DFT results

Task: estimate the r2SCAN+U result for Ni₂KF₆ in P4/mmm, No. 123.
Answer: largest atom-resolved magnetic moment 1.49 μB, μ_0M 0.30 T and absolute value of the spin polarization at E_F 100 %

Q: What does r2SCAN+U give for BiFeO3 in I213?
A: The largest atom-resolved magnetic moment is 3.85 μB, the μ_0M is 0.00 T and the FM stabilisation energy against the most favourable competing order is -8 meV per magnetic atom.
Measurements on BiFeO3 (rhombohedral, R3c) find a saturation magnetisation of 0.00616 T (film, weak ferromagnetism, from M-H loop). Measurements on BiFeO3 (R3c) find an ordered moment of 3.9 μB (for Fe, give or take 0.2, including the spin that spreads onto neighbouring oxygen, at 5 K, by inelastic neutron scattering, on a single crystal).

Task: estimate the r2SCAN result for V₆O₁₃ in Fmmm, No. 69 (remark: the magnetic order is undecided).
Answer: largest atom-resolved magnetic moment 0.77 μB, μ_0M 0.00 T, absolute value of the spin polarization at E_F 0.0 % and FM stabilisation energy against the most favourable competing order -1 meV per magnetic atom

Task: estimate the r2SCAN+U+rVV10 result for RuMnBr₆ in P312, No. 149 (remark: the magnetic order is undecided).
Answer: largest atom-resolved magnetic moment 4.45 μB, μ_0M 0.16 T, absolute value of the spin polarization at E_F 100 % and FM stabilisation energy against the most favourable competing order -45 meV per magnetic atom

Task: estimate the r2SCAN result for Ir₄MgGd in F4̄3m, No. 216.
Answer: largest atom-resolved magnetic moment 7.07 μB, μ_0M 0.76 T, absolute value of the spin polarization at E_F 33 % and FM stabilisation energy against the most favourable competing order 10 meV per magnetic atom

Q: What does r2SCAN give for Sn₄FeMn in P4/nbm, No. 125?
A: The largest atom-resolved magnetic moment is 3.56 μB, the μ_0M is 0.00 T, the absolute value of the spin polarization at E_F is 0.0 % and the FM stabilisation energy against the most favourable competing order is -25 meV per magnetic atom.

Task: estimate the r2SCAN result for YFeCo2Ni2 in Cmmm.
Answer: largest atom-resolved magnetic moment 2.89 μB, μ_0M 0.93 T, absolute value of the spin polarization at E_F 69 % and FM stabilisation energy against the most favourable competing order 35.7 meV per magnetic atom

Q: What does r2SCAN+rVV10 give for NH4VCl3 in C2221?
A: The largest atom-resolved magnetic moment is 2.46 μB, the μ_0M is 0.00 T and the FM stabilisation energy against the most favourable competing order is -13 meV per magnetic atom.